ZnTe, doped with 10^19.4 cm⁻³ Na, grown at 300 °C with anion share 0.31 by our DFT code (r²SCAN) -> decimal logarithm of the hole number density per cubic centimetre 16.32, log10 of the number of compensating elementary charges per cm³ 16.97, chemical potential excess over saturation 0.478 eV
Ruddlesden-Popper Ba2ZrO4 (space group I4/mmm) by r2SCAN -> V/N 17 Å³/atom; vs expt.: volume = 17.16 Å³/atom (diffraction)
HfK2I6 (space group P-3), (10-11)-oriented surface by rev-vdW-DF2 -> γ_surf 0.1 J/m^2
Al3PtTi (space group I4/mmm) by r2SCAN -> magnetic moment 0.0 μB per atom
Ge-doped GaAs (3×10¹⁶ cm⁻³) under +0.6% strain by VASP (r²SCAN) (remark: the next with an even envelope) -> next-level splitting 19.1 meV
Pt2Rh7Nb8Li2 (space group I4/mmm), (001)-oriented surface by r²SCAN+rVV10 -> γ_surf 0.5 J/m^2
HfY2Te5 (space group C2/m) by r²SCAN+rVV10 -> formation enthalpy -1.4 eV/atom
880 °C-grown BP + 15% BAs alloy (anion share 1, Be dopant at 10^19 atoms/cm³) by VASP (PBEsol with hybrid band edges) (remark: in holes, at the solubility limit) -> base-10 logarithm of the doping limit per cm³ 17.60
Ba3Ta6Si4O26 (space group P-62m) by r2SCAN -> formation enthalpy -3.2 eV/atom
BaLiAs (space group P-6m2), (10-12)-oriented surface by r²SCAN+rVV10 (remark: may be polar) -> γ_surf 0.7 J/m^2
SnRu2Nd2C (space group Immm) by r2SCAN -> V/N 21 Å³/atom
PtPdAs (space group P-62m), (11-21)-oriented surface by PET-MAD, on a structure that it relaxed and DFT didn't -> H adsorption energy from a machine-learned potential (structure relaxed with the same potential) -0.42 eV, S adsorption energy from a machine-learned potential (structure relaxed with the same potential) -0.93 eV, E_ads(H) − E_ads(S) (MLIP relaxation and energies) 0.51 eV
Ge in −3.5% strained Si(001) in the presence of As (Δμ = −0.13 eV) by our DFT code (LDA) -> excess surface free energy per unit area 0.468 J/m^2, clearing chemical potential -0.940 eV, average surface stress f 1.81 N/m, phase-boundary distance 0.81 eV, energy of segregation 0.00547 eV
Ac2PbI2 (space group R-3m) by rev-vdW-DF2 -> theoretical band-gap energy 0.3 eV
ZrTaTe4 (space group Cm) by r²SCAN+rVV10 -> density ρ 7.40 g/cc, formation energy ΔEcp relative to the most competing phases 91 meV atom⁻¹, E_coh per atom 4.71 eV/atom, density of states at the Fermi energy 0.22 per eV per atom
AlFe2 (space group P-3m1) by r2SCAN -> magnetic moment 1.6 μB per atom
CeAc2O5 (space group R-3m) by r2SCAN -> magnetic moment 0.0 μB per atom
Pt4BaK (space group F-43m) by r²SCAN+rVV10 -> magnetic moment 0.0 μB per atom
ordered Mg0.5Zn0.5Se (space group Pna2_1) by HSE06 -> theoretical smallest direct gap 3.13 eV
Th2BaAs3 (space group P-3m1) by r2SCAN -> density ρ 7.57 g/cc, E_coh per atom 5.35 eV/atom, density of states at the Fermi energy 0.33 per eV per atom
CuAgI2 (space group I-42d) by r²SCAN+rVV10 -> density ρ 5.81 g/cc, formation energy ΔEcp relative to the most competing phases 26 meV atom⁻¹, E_coh per atom 2.76 eV/atom
CaAcNi4 (space group P6/mmm) by r2SCAN (remark: the magnetic order is undecided) -> magnetic moment 0.0 μB per atom
HfO2: polar orthorhombic HfO2 with 1 H added, in charge state +1, structure ba88db by r2SCAN -> energy referenced to the starting point -0.60 eV
as-grown Si:Ga (Ga concentration 10^20.2 cm⁻³, growth at 1100 °C) by VASP (PBEsol with hybrid band edges) -> decimal logarithm of the hole number density per cubic centimetre 20.20, acceptor depth 0.0431 eV, chemical potential excess over saturation 0.181 eV
Zn3Pb8F22 (space group Pc) by r2SCAN -> density ρ 7.72 g/cc, formation energy ΔEcp relative to the most competing phases 3 meV atom⁻¹, E_coh per atom 3.97 eV/atom
Si: the Si(001) surface with 1 P and 1 H added, and 3 Si removed, structure 7f6780 by r2SCAN -> energy referenced to the starting point -0.84 eV
RhGeAs (space group Pmn2_1), (110)-oriented surface by RPBE -> E_ads(H) from RPBE -0.11 eV
Rb2NaHoCl6 (space group I4/m) by r²SCAN+rVV10 -> V/N 29 Å³/atom
Bi3LaO4I4 (space group Amm2) by r2SCAN -> energy separation to the next band at the valence band maximum 0.21 eV, minimum energy separation to the next conduction band for states near the CBM 1.45 eV, minimum energy spacing between the highest and second-highest valence bands near the band edge 0.10 eV
GaTi2VO8 (space group Cmcm) by r²SCAN+rVV10 -> V/N 10 Å³/atom
(0001) surface of osmium at 10000 Pa and 400 °C by our DFT code (PBE) -> energy change of the most favourable swap with the second atomic layer 0.00 eV, activation energy of the reaction between O and H atoms 1.58 eV, E_act for OH + H 0.79 eV, decimal logarithm of the time required for cleaning, in s -1.40
ScNa3Br6 (space group P2_1/c) by HSE06 -> magnetic moment 0.0 μB per atom